Simulation summary

Task: estimate the MACE-MPA-0 (machine-learned potential) result for Al8Cu2Ni2Pt3Co (space group I4mm, tetragonal).
Answer: transverse speed of sound in a polycrystal 2.520 km/s and elastic Debye temperature 355.9 K

Q: What does DFT-r2SCAN give for the (11-20) surface plane of Mn2Fe4Co intermetallic (space group R3m, rhombohedral) (6.1 Å film)?
A: The surface energy is 2.1 J/m².

Q: What does DFT (LDA) give for substitutional phosphorus on the sulfur site (PS) (site 5 of 7) in W2Ta2S7Te (space group P3m1, trigonal) (1 in 21)?
A: The density of states within about 0.4 eV of the Fermi level is 0.354 states/eV per atom.

Experiment gives TaB2 (P6/mmm) a volume of 8.98 Å³/atom (diffraction).
Q: What does MS-PBEl give for AlB2-type TaB2?
A: The volume is 9 Å³ per atom.

Q: What does DFT-HSE06 give for the (10-10) surface plane of Ni2Cu7 intermetallic (space group P-31m, trigonal) (7.5 Å film)?
A: The density of states within about 0.2 eV of the Fermi level is 0.318 states/eV per atom.

Task: estimate the DFT-r2SCAN result for ZnSr2NAs (space group P2_1/m, monoclinic).
Answer: mean electron effective mass 0.69 electron masses

Q: What does DFT-r2SCAN give for substitutional molybdenum on the zirconium site (MoZr) in Mg3ZrCu4 intermetallic (space group R-3m, rhombohedral) (1 in 4)?
A: The substitution energy is 1.6 eV.

Q: What does TASK give for NbCaSi2O7 (space group C2, monoclinic)?
A: The density of states within about 0.4 eV of the Fermi level is 0.348 states/eV per atom.

Task: estimate the PET-OMAD-S+D3(BJ) (machine-learned potential) result for substitutional antimony on the tellurium site (SbTe) in Cd4Se3Te (space group Amm2, orthorhombic) (1 in 4).
Answer: substitution energy 1.5 eV

Task: estimate the DFT-PBEsol result for the (010) surface plane of La3Pd2Au3 intermetallic (space group Cmcm, orthorhombic) (10.5 Å film).
Answer: density of states within about 0.2 eV of the Fermi level 0.643 states/eV per atom

Q: What does DFT-r2SCAN give for GaSn2Bi intermetallic (space group I-42d, tetragonal)?
A: The volume is 34 Å³ per atom.

Task: estimate the DFT-HSE06 result for substitutional iodine on the tellurium site (ITe) in scandium copper telluride (Sc4CuTe) (space group P2_1/m, monoclinic) (1 in 4).
Answer: substitution energy 1.5 eV

Q: What does PET-OMat-S (machine-learned potential) give for CoCuSn2 intermetallic (space group P-3m1, trigonal)?
A: The formation energy is 0.0 eV per atom.

Q: What does ωB97X give for a neutral sulfur vacancy (VS) (next to 4 La) in LaHS2 (space group P2_1/m, monoclinic) (32-atom cell)?
A: The calculated gap between filled and empty levels is 4.547 eV, the net spin moment of the cell is 0.000 μB and the largest spin moment on one atom is 0.025 μB.

Task: estimate the DFT-PBEsol result for a (010) film of Ca2Ga3Al (about 9 Å thick (on the ordered crystal's own axes), with Ge for the outermost Al).
Answer: mean distance to the nearest neighbour 2.765 Å, height between the outermost atoms 6.978 Å and distance from a replaced site to the nearest atom of the rest of the film 2.603 Å

Q: What does BLYP give for the (001) surface of Y3AlSe2 (space group Immm) (19.0 Å film)?
A: The work function is 2.6 eV.

Q: What does DFT-r2SCAN give for substitutional silver on the silicon site (AgSi) in wadsleyite (Mg2SiO4) (space group Imma, orthorhombic) (1 in 8)?
A: The net spin moment of the cell is 3 μB and the largest spin moment on one atom is 0.724 μB.

Task: estimate the DFT-r2SCAN result for the (001) surface plane of chromium rhodium telluride (CrRh2Te4) (space group C2/m, monoclinic) (11.8 Å film) (remark: doubtful: it includes the strain energy of another functional's geometry).
Answer: surface energy 1.1 J/m²

Q: What does DFT-r2SCAN give for K5PtAuO2 (space group P4/mmm)?
A: The lattice constant a is 5.278 Å and the lattice constant c is 9.121 Å.

Q: What does DFT-r2SCAN give for iron cobalt aluminum carbide (FeCo2AlC) (space group P2/m, monoclinic)?
A: The lattice constant a is 3.728 Å, the lattice constant b is 3.759 Å and the lattice constant c is 3.758 Å.

Task: estimate the GAM result for the (11-20) surface plane of SrIrNiZn intermetallic (space group R3m, rhombohedral) (6.3 Å film).
Answer: work function 3.6 eV

Q: What does DFT-HSE06 give for a (11-20)-oriented slab of IrCo2Ni intermetallic (about 8 Å thick, with Pt for the outermost Co) (remark: doubtful: the run may have ended in a false, metastable or unconverged electronic or spin state)?
A: The density of states within about 0.2 eV of the Fermi level is 0.289 states/eV per atom, the spin polarisation near the Fermi level is -11.20 % and the largest spin moment on one atom is 2.343 μB.

Q: What does DFT-PBEsol give for substitutional copper on the gold site (CuAu) in Ta2AuAl intermetallic (space group Immm, orthorhombic) (1 in 9)?
A: The density of states within about 0.4 eV of the Fermi level is 0.594 states/eV per atom.

Task: estimate the MACE-MPA-0 (machine-learned potential) result for indium gallium antimonide (In3Ga2Sb5) (space group I-4m2, tetragonal).
Answer: bulk modulus 44 GPa

Q: What does mBEEF give for Sr2Zn4InAl3 intermetallic (space group C222, orthorhombic)?
A: The density of states within about 0.4 eV of the Fermi level is 0.363 states/eV per atom.

Task: estimate the DFT-HSE06 result for substitutional gold on the silicon site (AuSi) in nickel silicide (Ni3Si) (space group Pm-3m, cubic) (11.1% Au).
Answer: density of states within about 0.4 eV of the Fermi level 0.595 states/eV per atom

Q: What does r2SCAN-L give for TiHf2S2Se4 (space group C2/m, monoclinic) (remark: doubtful: it includes the strain energy of another functional's geometry)?
A: The formation energy is -1.5 eV per atom.

Task: estimate the MACE-MPA-0 (machine-learned potential) result for PtNi2Cu3 intermetallic (space group R-3m, rhombohedral).
Answer: elastic constant C44 46.87 GPa, Poisson's ratio (Hill average) 0.335, longitudinal speed of sound in a polycrystal 4.621 km/s, transverse speed of sound in a polycrystal 2.303 km/s and elastic Debye temperature 333.9 K

Q: What does vdW-DF-C09 give for an atomically thin sheet of GeTe (space group P3m1, trigonal) (1 layer)?
A: The cleavage energy is 0.4 J/m².

Q: What does DFT-r2SCAN give for the (10-10) surface plane of magnesium nickel phosphide (Mg2Ni3P) (space group P6_3/mmc, hexagonal) (4.2 Å film)?
A: The work function is 4.1 eV.

Task: estimate the mBEEF result for delafossite CuLaO2.
Answer: calculated widest gap near the Fermi level 3.131 eV and calculated gap between filled and empty levels 3.131 eV

Q: What does EV93 give for the WSi2C3 (100) surface (space group Imm2, orthorhombic) (7.6 Å film)?
A: The work function is 4.2 eV.